C2H5N9O (P21/c): theory against experiment

Volume. Calculations give 9.34 Å³/atom with r²SCAN+rVV10. Experiment gives 9.88 Å³/atom (200 K, diffraction).